According to DFT-PBEsol, SnSi3O8 [P3] (-1.5% biaxial strain in the (0001) plane) has a volume per atom of 17.2 Å³ per atom. According to DFT (LDA), a two-dimensional structure of VTe$_{2}$ (vanadium(IV) telluride) (+0.75% uniaxial strain in its plane, at right angles to a shortest lattice vector) has a maximum local spin moment of 0.540 μB. At the DFT-PBE level, tetragonal HfTa [P4/mmm] shows a volume per atom of 20.4 Å³ per atom. At the GW (G₀W₀@LDA) level, wurtzite GaN [P63mc] shows a calculated direct gap E$_{g}$,dir of 2.933 eV. Experimentally, GaN (P63mc) has a band gap of 3.5 eV (2H, 2 K, gap at Gamma). According to DFT-PBE, tetragonal NiPt [P4/nmm] (on the lattice of RuNi) has a Drude plasma energy ħω_p along the c axis of 5.858 eV, a direction-averaged ρλ of 5.661 10⁻¹⁶ Ω m², a (ρλ)_ab of 5.319 10⁻¹⁶ Ω m² and a ρλ along the c-axis of 6.493 10⁻¹⁶ Ω m². At the PBE+U level, CoZnRhO4 [P4122] shows a magnetization M of 0.29 μB per atom. According to SevenNet-0 (machine-learned potential), tetragonal Co$_{9}$TaTiW [P4mm] has a minimum optical phonon frequency ω$_{min}$ at the Γ point (imaginary modes negative) of 75.72 cm⁻¹. According to revPBE, rhombohedral CCrMoN [R3m] (remark: doubtful: it includes the strain energy of another functional's geometry) has a formation energy of -0.14 eV per atom. At the MACE-MPA-0 (machine-learned potential) level, trigonal BaHf$_{3}$O$_{9}$Sr$_{2}$ [P$\bar{3}$m1] shows a volume per atom of 14.4 Å³ per atom. At the DFT-PBEsol level, Mg4VN4 [P-43m] (-2.4% biaxial strain in the (001) plane) shows a D$_{calc}$ of 3.218 g/cm3, an average nearest-neighbour interatomic distance of 2.021 Å, a smallest first-neighbour distance of nitrogen of 1.971 Å, a maximum first-shell N–neighbour separation r$_{max}$ of 2.121 Å and a strain component in the direction normal to (001) of 1.483 %. At the DFT (LDA) level, tetragonal BaCaHfO$_{6}$Ti [I$\bar{4}$] (-1.5% biaxial strain in the (001) plane) shows an E$_{strain}$ of 6.057 meV/atom and a mean biaxial stress (tension positive) of -5.025 GPa. At the DFT-HSE06 level, alpha-BIBO [C2] shows a calculated E$_{gap}$ of 5.30 eV. Measurements on it find a band gap of 4.55 eV (single crystal). At the DFT-r2SCAN level, Ti2PtPdSi2 [Pmn21] shows a maximum first-shell Ti–neighbour separation r$_{max}$ of 3.368 Å. According to PET-OMat-S (machine-learned potential), trigonal Al$_{2}$Ga [P$\bar{3}$m1] (+2.4% biaxial strain in the (0001) plane) has an E$_{strain}$ of 4.422 meV/atom and a mean biaxial stress (tension positive) of 1.693 GPa. According to DFT-r2SCAN, La3NbO7 [Cmcm] (-1.2% uniaxial strain along [100]) (remark: doubtful) has a CBM effective mass of 1.47 mₑ. According to PET-OMAD-S (machine-learned potential), monoclinic CdMgTe$_{4}$Zn$_{2}$ [Pm] has a formation energy of -0.48 eV per atom. According to DFT-PBEsol, a sheet of Mn2AsPSe6 (on the lattice of Mn2AsPS6) (remark: doubtful: a control may not isolate what it is meant to, or may not be quite as described) has a magnetization M of 0.40 μB per atom. At the DFT-PBE level, a sheet of Ge2SSe shows a calculated E$_{gap}$ of 1.35 eV. At the PET-MAD-S 1.6+D3(BJ) (machine-learned potential) level, tetragonal Cd$_{2}$SSe [P$\bar{4}$m2] shows a stiffness matrix element C44 of 21.11 GPa, a ν$_{H}$ of 0.384, a speed of sound (longitudinal, polycrystalline) of 3.801 km/s, a transverse elastic wave velocity in the polycrystal of 1.652 km/s and a Debye temperature Θ$_{D}$ from the average sound velocity of 186.1 K. According to DFT-PBE, monoclinic SSeSn$_{4}$Te$_{2}$ [P2/m] has a volume per atom of 29.5 Å³ per atom. At the PBE+D3(BJ) level, monoclinic HgMgSe$_{10}$ [C2/m] shows an average distance from the Se site to its first coordination shell of 2.502 Å. According to DFT-PBE, orthorhombic IrLa$_{2}$Sn$_{4}$ [Amm2] (+1% biaxial strain in the (010) plane) has a volume per atom of 27.6 Å³ per atom. At the HSE06@PBE level, monoclinic P$_{2}$Se$_{3}$ (diphosphorus triselenide) [P2$_{1}$/c] shows a calculated E$_{gap}$ of 1.52 eV. At the DFT-PBE level, CdCoO2 [R3m] (remark: not the ground state) shows a formation energy of -0.77 eV per atom. According to DFT-PBE, rhombohedral Fe$_{5}$O$_{8}$Ti [R$\bar{3}$m] (remark: not the ground state) has a D$_{calc}$ of 4.876 g/cm3, an average nearest-neighbour interatomic distance of 1.975 Å, an a of 6.006 Å, a c of 14.88 Å and a mean distance d$_{avg}$ of the 6 nearest atoms from the Ti site of 2.002 Å. According to rev-vdW-DF2, tetragonal N$_{8}$Si$_{5}$Zr [I$\bar{4}$] has a volume per atom of 10.7 Å³ per atom. At the optB86b-vdW level, rhombohedral Li$_{2}$NbS$_{6}$Ta [R3] (+2% biaxial strain in the (0001) plane) shows a calculated direct gap E$_{g}$,dir of 1.008 eV. According to DFT-PBE, rutile titanium(IV) oxide [P4$_{2}$/mnm] (+1.5% biaxial strain in the (001) plane) has a strain component in the direction normal to (001) of -0.866 %. At the DFT-PBE level, monoclinic CoFe$_{2}$Mn [C2/m] (-1.2% uniaxial strain along [100]) shows a volume per atom of 11.3 Å³ per atom. At the DFT-PBE level, rhombohedral SSe$_{2}$Te$_{2}$Zn$_{5}$ [R3m] shows a formation energy of -0.58 eV per atom. At the DFT (LDA) level, tetragonal HfO$_{6}$Pb$_{2}$Ti [P4mm] shows a volume per atom of 12.9 Å³ per atom. At the vdW-DF level, tetragonal Ag$_{2}$P$_{2}$Y [I4/mmm] (remark: without LO-TO splitting) shows a maximum zone-center phonon frequency (no LO-TO splitting) of 259 cm⁻¹.